First-principles data

Task: estimate the LDA result for ZrSnSe$_{4}$ [P2/m, No. 10].
Answer: formation energy -0.79 eV/atom

Task: estimate the PBE result for Sr5Al9 [R-3m].
Answer: formation energy -0.26 eV/atom

Task: estimate the MACE-MPA-0 (machine-learned potential) result for HfTi3O8 [C222].
Answer: formation energy -3.33 eV/atom

Task: estimate the LDA result for an atomically thin sheet of NbMo$_{2}$S$_{6}$ [Cm, No. 8] (number of layers: 1) (remark: doubtful: it includes the strain energy of another functional's geometry).
Answer: formation energy -1.17 eV/atom

Q: What does MACE-MPA-0 (machine-learned potential) give for ordered WTaS$_{1.5}$Te$_{2.5}$ [P3m1, No. 156] (remark: doubtful: it includes the strain energy of another functional's geometry)?
A: The formation energy is -0.41 eV/atom.

Task: estimate the PET-OMat-S (machine-learned potential) result for Sn2SiGe3 [P3m1].
Answer: formation energy 0.08 eV/atom

Task: estimate the LDA result for HfTiSi2 [P21/m].
Answer: formation energy -0.86 eV/atom

Q: What does PET-OMat-S (machine-learned potential) give for MoRuP [P$\bar{6}$2m, No. 189]?
A: The formation energy is -0.49 eV/atom.

Task: estimate the PBEsol result for ordered Hf$_{1.5}$Zr$_{1.5}$N$_{4}$ [R$\bar{3}$m, No. 166].
Answer: formation energy -1.74 eV/atom

Task: estimate the PBEsol result for ordered PbSe$_{0.6}$Te$_{0.4}$ [C2/m, No. 12].
Answer: formation energy -0.46 eV/atom

Task: estimate the PBE result for ordered Mg$_{0.75}$Cd$_{0.25}$ [P6$_{3}$/mmc, No. 194].
Answer: formation energy -0.08 eV/atom
Experimentally, it has a formation enthalpy of -22.6 kJ/mol for CdMg3 (298 K).

Q: What does PBE give for Cu$_{6}$Br$_{5}$Cl [P31m, No. 157]?
A: The formation energy is -0.33 eV/atom.

Task: estimate the PBEsol result for Hf$_{3}$CN$_{2}$ [Immm, No. 71] (remark: doubtful: it includes the strain energy of another functional's geometry).
Answer: formation energy -1.69 eV/atom

Task: estimate the BLYP result for ordered Sr$_{1.5}$Ca$_{0.5}$HgSn [P$\bar{4}$m2, No. 115].
Answer: formation energy -0.73 eV/atom

Q: What does r2SCAN give for ordered Ba$_{0.75}$Sr$_{0.25}$CoO$_{3}$ [Pm, No. 6] (remark: doubtful: it includes the strain energy of another functional's geometry)?
A: The formation energy is -2.04 eV/atom.

Task: estimate the LDA result for ordered W$_{0.5}$Mo$_{0.5}$O$_{3}$ [Pm, No. 6] (remark: doubtful: it includes the strain energy of another functional's geometry).
Answer: formation energy -2.33 eV/atom

Task: estimate the LDA result for Pb$_{4}$SnSe$_{5}$ [I4/mmm, No. 139] (remark: doubtful: it includes the strain energy of another functional's geometry).
Answer: formation energy -0.48 eV/atom

Task: estimate the PET-OMat-S (machine-learned potential) result for Pb2SnSeTe2 [Cm].
Answer: formation energy -0.41 eV/atom

Q: What does PET-MAD-S 1.6 (machine-learned potential) give for Mg$_{2}$Zn$_{2}$HF$_{7}$ [Cm, No. 8]?
A: The formation energy is -2.86 eV/atom.

Task: estimate the PBEsol result for β-Si$_{3}$N$_{4}$ [P6$_{3}$/m, No. 176].
Answer: formation energy -1.26 eV/atom
In experiments on it, the formation enthalpy is -828 kJ/mol (powder, 298.15 K, fluorine combustion calorimetry).

Task: estimate the LDA result for ordered Ta$_{0.2}$Nb$_{0.8}$N [Amm2, No. 38].
Answer: formation energy -1.80 eV/atom

Q: What does PBE give for TaC [P6$_{3}$mc, No. 186]?
A: The formation energy is -0.10 eV/atom.
In experiments on TaC (Fm-3m), the formation enthalpy is -34 kcal/mol (298 K).

Task: estimate the PET-OMat-S (machine-learned potential) result for LaNi$_{2}$P$_{2}$ [I4/mmm, No. 139].
Answer: formation energy -1.01 eV/atom

Task: estimate the PBEsol result for ordered In$_{0.6}$Al$_{0.4}$P$_{0.2}$As$_{0.8}$ [R3m, No. 160] (remark: doubtful: it includes the strain energy of another functional's geometry).
Answer: formation energy -0.28 eV/atom

Task: estimate the PET-OMat-S (machine-learned potential) result for Pb$_{2}$SnSe$_{2}$Te [Imm2, No. 44].
Answer: formation energy -0.46 eV/atom

Task: estimate the LDA result for InAlO$_{3}$ [P6$_{3}$/mmc, No. 194] (remark: doubtful: it includes the strain energy of another functional's geometry).
Answer: formation energy -2.56 eV/atom

Task: estimate the PET-MAD-S 1.6 (machine-learned potential) result for YTh$_{3}$ [Pm$\bar{3}$m, No. 221].
Answer: formation energy 0.00 eV/atom

Task: estimate the PBE result for La$_{2}$YLuO$_{6}$ [P3m1, No. 156].
Answer: formation energy -3.46 eV/atom

Q: What does PBE give for NbSb2O7F [Cmmm]?
A: The formation energy is -1.72 eV/atom.

Task: estimate the LAK result for 2H-BaMnO3 [P63/mmc] (remark: doubtful: it includes the strain energy of another functional's geometry).
Answer: formation energy -2.63 eV/atom

Task: estimate the MACE-MPA-0 (machine-learned potential) result for Y$_{3}$SbP$_{2}$ [Immm, No. 71].
Answer: formation energy -1.43 eV/atom

Q: What does PBE give for Sc$_{4}$ZrTi$_{2}$O$_{12}$ [R$\bar{3}$, No. 148]?
A: The formation energy is -3.31 eV/atom.